DFT results

DFT (PBE) run on sodium tantalum niobium oxide (Na₂TaNbO₆) (R3) finished: average electron effective mass = 0.72 m₀
DFT (PBEsol) run on vanadium palladium bromide (VPd₅Br₂), isolated sheet finished: electron work function = 4.8 eV
DFT (LDA) run on W6C5 (C2/m) finished: unit cell dimension a = 5.247 Å, unit-cell parameter b = 9.089 Å, cell length c = 5.227 Å, crystal density = 16.43 g cm⁻³, mean NN distance = 2.133 Å, β angle of the conventional unit cell = 109.4 degrees
DFT (PBEsol) run on ZrHfSe₃Te, isolated sheet finished: electron work function = 5.1 eV
DFT (PBE) run on manganese tin oxide (Mn₃SnO) (P4̄m2) finished: electronic density of states near the Fermi level (within about 0.4 eV) = 0.773 states/eV per atom, maximum spin magnetic moment on a single atom = 3.715 μ_B
DFT (LDA) run on molybdenum iridium oxide (Mo₃IrO₈) (R3̄), biaxially strained by -0.8% in the (0001) plane finished: net spin moment = 0.3 μ_B/atom
DFT (PBE) run on MgB₂ZrO₆ (R3̄) finished: hole effective mass m_h* harmonically averaged over directions = 2.263 m₀
DFT (LDA) run on HfSn3S2Se6 (P3m1), -0.8% biaxial strain in the (0001) plane finished: average electron effective mass = 0.44 m₀
DFT (PBEsol) run on HFeO₂ (Cmcm), input structure: Cmcm, No. 63 finished: V/N = 8 A^3/atom [experimental value: volume = 9.26 Å³/atom (diffraction)]
DFT (PBE) run on GeGaSb₃Te₇ (P3m1) (remark: doubtful: it includes the strain energy of another functional's geometry) finished: formation energy = -0.1 eV atom⁻¹
SCAN run on ordered CdS₀.₅Se₀.₅ (P3m1) finished: calculated E_gap = 1.0 eV
DFT (PBE) run on wurtzite magnesium oxide, biaxially strained by +3% in the (112̄0) plane finished: hole effective mass m_h* harmonically averaged over directions = 1.040 m₀, strain energy E_s = 11.73 meV/atom, average in-plane stress (σ_xx + σ_yy)/2 (tensile > 0) = 5.255 GPa